Simulation summary

compound & symmetry & method & remark & E_form [eV per atom] & experimental value \\
\hline
IrGe & Pnma, no. 62 & MS-B86bl & doubtful: it includes the strain energy of another functional's geometry & -0.33 & formation enthalpy = -66.21 kJ/mol (direct synthesis calorimetry) \\
BiPO4 & Cmcm, no. 63 & r2SCAN & - & -2.09 & BiPO4 (monoclinic, P21/c): formation enthalpy = -1173 kJ/mol, or -2.026 eV/atom \\
Ba3Y & P4/mmm, no. 123 & PET-MAD-S 1.6 (machine-learned potential) & - & 0.18 & - \\
KAgO2 & C2/m, no. 12 & SCAN & - & -0.86 & - \\